crystal  symmetry  system  functional  result  experiment
Ga₃AlN₃Sb  Pm  -  DFT (PBEsol)  heat of formation -0.36 eV atom⁻¹  -
Cr6GaP  Pm-3  -  HSE06 hybrid DFT  theoretical band-gap energy 0.00 eV  -
C₉H₁₄Br₆N₂O₄  P2₁  at the lattice parameters of C₉H₁₄Cl₆N₂O₄  rVV10  theoretical band-gap energy 2.71 eV  -
ZnSnP14  Pnma  +1.5% uniaxial strain along [010]  r2SCAN meta-GGA  theoretical direct band gap 1.445 eV  unstrained ZnSnP14 (Pnma): band gap = 1.6 eV